Computed values

With HSE06@PBE, we obtain for InGa5P3SbAs2 in Pm a theoretical electronic band gap of 1.02 eV.

With GLLB-SC, we obtain for rhombohedral ordered GaTe0.5Se0.5 in R3m, rhombohedral a theoretical electronic band gap of 0.78 eV. Experiment gives GaTe0.5Se0.5 (alloy, monoclinic, C2/m) a band gap of 1.8 eV (nanostructure, photoluminescence).

Calculations on a (100) film of IrRh5 (about 13 Å thick ({111} on the underlying cubic axes)) with DFT (LDA) yield a theoretical electronic band gap of 0.00 eV.

With DFT-HSE06, we obtain for Ruddlesden–Popper Cs2CdCl4 in I4/mmm a theoretical electronic band gap of 4.48 eV. Experiment gives Cs2CdCl4 (Ruddlesden-Popper n=1, I4/mmm) an optical gap of 4.91 eV (nanostructure, 11 nm, diffuse reflectance UV-vis).

With HSE06@PBE, we obtain for the (100) face of tetragonal yttrium oxyfluoride in P4/nmm, tetragonal (d_slab = 3.8 Å) a theoretical electronic band gap of 5.63 eV. In the lab, bulk YOF (R-3m) shows a band gap of 7.2 eV (powder).

Calculations on trigonal Al2GaP2As in P3m1, trigonal with PBEsol+D3(BJ) yield a theoretical electronic band gap of 1.14 eV.

Calculations on cubic ordered Sn0.75Si0.25C in P-43m, cubic with PBE+rVV10L yield a theoretical electronic band gap of 1.59 eV.

Calculations on the (100) face of monoclinic sodium nickel oxide (d_slab = 7.5 Å) with HSE03 yield a theoretical electronic band gap of 1.58 eV.